First-principles data

[PET-OMat-S (machine-learned potential)] ordered PbS0.5Se0.5 (space group I4_1/amd, No. 141): volume = 28.6 Å³ per atom
[r2SCAN+D3(BJ)] Li2TeCl6 (space group P-31m), +4.5% uniaxial strain along [1-100]: volume = 23.4 Å³ per atom
[SevenNet-0 (machine-learned potential)] Cu3Ni2AgIn2 (space group R3m, No. 160): volume = 14.6 Å³ per atom
[GGA-PBEsol] Au3Cu (space group Pm-3m, No. 221): volume = 16.0 Å³ per atom [expt.: volume = 15.58 Å³/atom (diffraction)]
[PET-OMat-S+D3(BJ) (machine-learned potential)] C38H22 (space group P21/c): volume = 10.5 Å³ per atom [expt.: volume = 10.64 Å³/atom (173 K, diffraction)]
[GGA-PBEsol] La4PtSeS2 (space group P2/m, No. 10): volume = 25.8 Å³ per atom
[GGA-PBEsol] TaCu5 (space group P-62m, No. 189): volume = 12.5 Å³ per atom
[PET-MAD-S 1.6 (machine-learned potential)] CaMgNiGa2 (space group P4/mmm, No. 123): volume = 19.8 Å³ per atom
[r²SCAN] LaPd3Ni2 (space group P6/mmm, No. 191): volume = 16.7 Å³ per atom
[GGA-PBEsol] Sn2Zn4SSe5 (space group Cm, No. 8): volume = 24.9 Å³ per atom
[PET-OMAD-S (machine-learned potential)] AgAlO2 (space group P6_3/mmc, No. 194): volume = 11.0 Å³ per atom [expt.: volume = 11.09 Å³/atom (diffraction)]
[HSE] Ba3Hf2Se7 (space group I4/mmm, No. 139): volume = 29.7 Å³ per atom
[SCAN+rVV10] ZnAs2 (space group Pa-3): volume = 19.1 Å³ per atom [expt.: ZnAs2 (P21/c): volume = 23.29 Å³/atom (diffraction)]
[GGA-PBEsol] Mo4Ru5Al (space group P4/mmm, No. 123): volume = 14.1 Å³ per atom
[GGA-PBEsol] YbPt5 (space group P6/mmm, No. 191), +1.6% [0001] uniaxial strain: volume = 17.7 Å³ per atom
[GGA-PBEsol] BaSrAgBi (space group F-43m, No. 216), +2% equibiaxial strain in (111): volume = 34.2 Å³ per atom
[MEAM (force field)] Fe6Co (space group R-3m, No. 166), under 4.5 GPa pressure: volume = 11.4 Å³ per atom
[PET-OMAD-S (machine-learned potential)] MnP-type MoAs: volume = 15.9 Å³ per atom
[SCAN] InAl4PAs4 (space group R3m): volume = 23.3 Å³ per atom
[WC] ordered Ge1.5Si1.5N4 (space group P-6, No. 174): volume = 11.5 Å³ per atom
[PET-MAD-S 1.6 (machine-learned potential)] LaCdPS (space group R-3m, No. 166): volume = 25.2 Å³ per atom
[GGA-PBEsol] MgLu2S3 (space group P-3m1, No. 164): volume = 18.4 Å³ per atom
[r²SCAN] Mo2CdC (space group R3m, No. 160): volume = 14.5 Å³ per atom
[GGA-PBEsol] Ti2NbNi3Cu3Al3 (space group Imm2, No. 44), under 10 GPa pressure: volume = 12.3 Å³ per atom